DFT results

## topaz-OH (Al₂SiO₄(OH)₂) [Pnma]
BLYP results
energy of formation: -2.45 eV/atom

## IrGe [Pnma]
OFR2 results
energy of formation: -0.32 eV/atom
experimental value: formation enthalpy = -0.3431 eV/atom (direct synthesis calorimetry)

## palladium cobaltate delafossite
r2SCAN0 results
energy of formation: -1.20 eV/atom

## LaSbS2Br2 [P21/c]
RPBE results
remark: it relaxed far from the starting structure
energy of formation: -1.30 eV/atom

## B2 HfRu [Pm-3m]
BEEF-vdW, with its ensemble's spread results
energy of formation: -0.81 eV/atom
experimental value: formation enthalpy = -183.6 kJ/mol (calorimetry)

## CsAg₅Te₃ [P4₂/mnm]
vdW-DF2 results
energy of formation: -0.31 eV/atom

## Rh₂TiSn [I4/mmm]
HSE06+D3 results
energy of formation: -1.08 eV/atom

## EuOs₄Sb₁₂ [Im-3]
PBE+D3 results
energy of formation: -0.17 eV/atom

## rubidium tetrachloroaurate [C2/c]
PBEsol results
energy of formation: -1.00 eV/atom
experimental value: formation enthalpy = -614 kJ/mol, or -1.06 eV/atom (isoperibol solution calorimetry)

## hexagonal erbium disilicide
BLYP results
energy of formation: -0.27 eV/atom

## α-bismuth triborate
HSEsol results
energy of formation: -2.27 eV/atom

## scandium fluoride [Pm-3m]
r2SCAN0 results
energy of formation: -4.41 eV/atom
experimental value: formation enthalpy = -396 kcal/mol (298 K)